Simulation summary

Al2AsInSb2 (Cm) was studied in LDA, where its E_f equals -0.20 eV/atom.
Within PBE, Se3Te3Ti2V (P3m1) (remark: doubtful: it includes the strain energy of another functional's geometry) is found to have an E_f of -0.76 eV/atom.
Within PBE, GeSnW (C2/m) (remark: doubtful: it includes the strain energy of another functional's geometry) is found to have an E_f of 0.29 eV/atom.
Within PBEsol, CHf3N3V (I4mm) (remark: doubtful) is found to have an E_f of -1.71 eV/atom.
Within MACE-MPA-0 (machine-learned potential), L21 Co2GeMn is found to have an E_f of -0.26 eV/atom. Measurements on it find a formation enthalpy of -126.4 kJ/mol (powder, 298 K, high-temperature direct synthesis calorimetry).
Mn2SeTe (P-6m2) was studied in PET-OMat-S (machine-learned potential), where its E_f equals -0.22 eV/atom.
Al5As5B2P2 (R3m) was studied in LAK (remark: doubtful: it includes the strain energy of another functional's geometry), where its E_f equals -0.32 eV/atom.
ferroelectric orthorhombic zirconia was studied in LDA (remark: doubtful: it includes the strain energy of another functional's geometry), where its E_f equals -3.82 eV/atom. As measured, ZrO2 (phase not stated) has a formation enthalpy of -1097.5 kJ/mol (298 K).
Within PBE, Bi2RuFeO6 (Pmm2) (remark: doubtful) is found to have an E_f of -1.00 eV/atom.
Within LDA, zinc tin nitride (R3m) is found to have an E_f of -0.12 eV/atom.
InAlO3 (indium aluminum oxide) (R3c) was studied in rSCAN (remark: doubtful: it includes the strain energy of another functional's geometry), where its E_f equals -2.58 eV/atom.
BaScBO3F2 (P-62c) was studied in r2SCAN, where its E_f equals -3.57 eV/atom.
GeN2Zr (R-3m) was studied in optB88-vdW, where its E_f equals -0.77 eV/atom.
CoGe (F-43m) was studied in PW91 (remark: doubtful: it includes the strain energy of another functional's geometry), where its E_f equals 0.48 eV/atom.
Within r2SCAN+rVV10, zinc-blende lead telluride (F-43m) is found to have an E_f of -0.19 eV/atom. As measured, PbTe (Fm-3m) has a formation enthalpy of -70.6 kJ/mol (at 298 K).
Cs2I6MnO18 (R-3) was studied in PBE+U, where its E_f equals -1.14 eV/atom.
D022 titanium trialuminide (I4/mmm) was studied in PET-OMat-S (machine-learned potential), where its E_f equals -0.39 eV/atom. Experimentally, it has a formation enthalpy of -146.4 kJ/mol (DO22, 298 K).
sodium thioarsenate (P-42_1c) was studied in PBE, where its E_f equals -0.77 eV/atom.
the Mo-Ag compound MoAg (Cmme) was studied in SevenNet-l3i5 (machine-learned potential) (remark: doubtful: it relaxed to a cell whose proportions differ from the given one's by over 8%), where its E_f equals 0.24 eV/atom.
Pb2SSe (C2/m) was studied in r2SCAN, where its E_f equals -0.67 eV/atom.
PbZnSeTe (R3m) was studied in PBE, where its E_f equals -0.38 eV/atom.
Within PBE+D3, AgSbCl4 (P-1) (remark: doubtful: it includes the strain energy of another functional's geometry) is found to have an E_f of -0.60 eV/atom.
Within MACE-MPA-0 (machine-learned potential), KLi2AuO2 (potassium lithium gold oxide) (P1) is found to have an E_f of -1.29 eV/atom.
indium niobate (Cmmm) was studied in PW91 (remark: doubtful: it includes the strain energy of another functional's geometry), where its E_f equals -2.21 eV/atom.
PtPdSi (platinum palladium silicide) (P3m1) was studied in MACE-MPA-0 (machine-learned potential), where its E_f equals -0.63 eV/atom.
AuCuSb (gold copper antimonide) (P4/nmm) was studied in PBEsol, where its E_f equals 0.03 eV/atom.
Cd4ZnO5 (cadmium zinc oxide) (I4/mmm) was studied in PBE, where its E_f equals -1.03 eV/atom.
L12 Ir3Nb was studied in PBE, where its E_f equals -0.63 eV/atom.
AlAsIn2P2 (P3m1) was studied in PET-OMat-S (machine-learned potential), where its E_f equals -0.30 eV/atom.
Ge4SSe7 (P3m1) was studied in rev-vdW-DF2, where its E_f equals -0.15 eV/atom.
BiO6SbTi2 (Cm) was studied in vdW-DF, where its E_f equals -2.24 eV/atom.
Sn3SiO8 (Cmmm) (Pmmm order with 50% unlike pairs) was studied in LDA (remark: doubtful: it includes the strain energy of another functional's geometry), where its E_f equals -2.20 eV/atom.